* hexagonal La2O3 (space group P-3m1), under biaxial strain of +1.6% in the (0001) plane, other dimensions fixed: r2SCAN calculated minimum direct band gap 4.361 eV; vs measured: La2O3 (C-form, Ia-3): optical gap 5.6 eV (film, onset of strong absorption, UV absorption edge)
* 2H graphite (C): rev-vdW-DF2 volume 9 Å3/atom; vs measured: volume 8.82 Å³/atom (diffraction)
* MgLa2TiO6 (space group P4/mmm), in the MgLa2SiO6 lattice: r2SCAN calculated bandgap energy 2.1 eV
* NiAg (space group P-6m2): r2SCAN (remark: doubtful) DOS within ~0.2 eV of EF 0.910 states/eV per atom, spin polarisation in the vicinity of the Fermi level -64.09 %